Simulation summary

According to GGA-PBEsol, cubic NbIrCuAl (110) (F-43m) (t_film = 8.7 Å) has a theoretical band gap of 0.0 eV. According to HISS, cubic NbFeIrAl (F-43m) has a theoretical band gap of 0.0 eV. According to TM, a slab cut parallel to the (10-10) plane of FePt2 (film thickness ~15 Å) has a theoretical band gap of 0.0 eV. According to PBEsol+DMFT, MoW2VSe5Te3 (Pm) has a theoretical band gap of 0.0 eV. At the HSE level, the (110) surface of PtGaAl4 (I41/amd) (4.2 Å film) shows a theoretical band gap of 0.0 eV. At the GGA-PBEsol level, hexagonal HfIrGe (P63mc) shows a theoretical band gap of 0.0 eV. Measurements on HfIrGe (Pnma) find a band gap of 0 eV (a metal, no gap). According to r²SCAN, a slab cut parallel to the (110) plane of MoRu3Si2 (approximately 8 Å thick, indexed in the ordered unit cell, with Pt on the outermost Ru sites) has a theoretical band gap of 0.0 eV. At the r²SCAN level, orthorhombic SrZnGa (010) (Imm2) (t_film = 11.3 Å) shows a theoretical band gap of 0.0 eV. At the r2SCAN-L level, rhombohedral MgNi6Ga8 (R-3) shows a theoretical band gap of 0.0 eV. According to HSE, Hg2Zn3Se5 (Imm2) has a theoretical band gap of 1.1 eV. At the HSE level, orthorhombic RuPN (Pmn21) shows a theoretical band gap of 0.5 eV. According to HSE, hexagonal YAuSi (11-20) (P-6m2) (t_film = 8.5 Å) has a theoretical band gap of 0.0 eV.